Within Boltzmann equation in the hybrid HSE06, with In's mass set to 300, hexagonal Mg2InN [P6_3/mmc, No. 194] (temperature: 300, mass of: In, mass: 300.0) (remark: without scattering by electrons; metallic, and in good metals electrons carry most of the heat; the lattice part leaves out scattering by electrons, so may be too high) is found to have a κL along b at room temperature (BTE, HSE06, one element's mass modified) of 10.37 W m-1 K-1 and a lattice thermal conductivity along the c axis at room temperature (BTE, HSE06) with the atomic mass of one element altered of 1.86 W m-1 K-1.

orthorhombic Y2Rh3In5 [Cmc2_1, No. 36] was studied in r2SCAN, where its defect-free London length λL calculated with r2SCAN, including the spin-orbit correction if any equals 80 nm, its clean-limit coherence length (r2SCAN, with any SOC correction) equals 432 nm, its electron–phonon coupling constant times mean square phonon energy equals 74.6 meV² and its r2SCAN logarithmically averaged phonon energy ħω_log, with the spin-orbit coupling correction if any equals 9.4 meV.

Within r2SCAN, orthorhombic BaZrTe3 [Pnma, No. 62] is found to have a modulus of rigidity of 19 GPa and a tensile modulus of 48 GPa.

Within r2SCAN, monoclinic Sc6Te2S(1 0 -4) surface [P2_1/c, No. 14] is found to have a surface energy of 0.9 J/m^2.

Within r2SCAN, CaPd2O4 [I41/a] is found to have a formation enthalpy of -1.3 eV per atom.

Within an optimally tuned hybrid (PBE-based, with a spin-orbit correction), orthorhombic Cu3SbS3 [P2_12_12_1, No. 19] is found to have a calculated optimally tuned hybrid-functional separation between the lowest direct gap and the fundamental gap of 0.16 eV.

Within r²SCAN+rVV10, tetragonal Dy5SnSe4 [I4/m, No. 87] is found to have a formation enthalpy of -1.9 eV per atom.

Within r2SCAN, orthorhombic GdNiC2 [Amm2, No. 38] is found to have a ρ_calc of 8.01 g/cc, an energy relative to competing phases of -65 meV atom⁻¹, a cohesive energy Ec of 6.36 eV per atom and a density of states at the Fermi energy of 0.25 per eV per atom.

In3CrO6 [R-3] (temperature: 300, grain: 20, mass of: Cr, mass: 115.0) was studied in Boltzmann equation in r²SCAN, with Cr's mass set to 115 (remark: without scattering by spins), where its κl,avg (300 K, BTE, r2SCAN, mass of one element modified) equals 14.75 W m-1 K-1, its lattice thermal conductivity along the most conductive direction at room temperature (BTE, r2SCAN, atomic mass of one element changed) equals 15.52 W m-1 K-1, its lattice thermal conductivity along the least conductive direction at room temperature (BTE, r2SCAN, one element's atomic mass modified) equals 13.19 W m-1 K-1, its κ_lat anisotropy ratio (max/min) at room temperature from the r2SCAN phonon BTE with mass substitution on a single element equals 1.18, its direction-averaged κL at room temperature without isotope scattering (r2SCAN phonon BTE, modified atomic mass for one element) equals 14.77 W m-1 K-1 and its κph,a (300 K, r2SCAN BTE, modified mass for one atomic species) equals 15.52 W m-1 K-1.

Within HSE06, rhombohedral Zn5Se4S [R3m, No. 160] is found to have a calculated min. direct gap of 2.46 eV. Experiment gives ZnS0.2Se0.8 (P63mc) a band gap of 2.84 eV (nanostructure, UV-vis absorption edge).

chalcopyrite BeSiAs2 [I-42d] (temperature: 300, mass of: Be, mass: 69.7) was studied in Boltzmann equation in the hybrid HSE06, with Be's mass set to 69.7, where its wave-like tunneling fraction of κL at room temperature from the HSE06 Boltzmann transport equation with one element's atomic mass altered equals 0.00 %, its proportion of heat-carrying phonon scattering due to 4-phonon interactions at room temperature (Peierls-Boltzmann equation, HSE06 hybrid functional, one element assigned a different mass) equals 6.0 %, its phonon mean free path at 50% cumulative lattice thermal conductivity at room temperature (BTE, HSE06, one element's mass changed) equals 241.2 nm, its κ_lat(300 K) along the a axis from the BTE with HSE06 force constants and mass substitution on one element equals 46.88 W m-1 K-1, its κL along b at room temperature (BTE, HSE06, one element's mass modified) equals 46.88 W m-1 K-1 and its lattice thermal conductivity along the c axis at room temperature (BTE, HSE06) with the atomic mass of one element altered equals 44.97 W m-1 K-1.

wurtzite-derived zinc antimony nitride was studied in HSE06, where its lattice thermal conductivity along the most conductive direction at room temperature from the Boltzmann transport equation with HSE06 equals 41.54 W m-1 K-1.